compound, symmetry, system, method, average volume per atom [A^3/atom], observed
WPd2Ag, P4/mmm, biaxially strained by +1.5% in the (001) plane, rMS-RPBEl, 16, -
MnP-type NiSi, Pnma, +3% biaxial strain in the (001) plane, BEEF-vdW, 13, unstrained NiSi (Pnma): volume 12.15 Å³/atom (diffraction)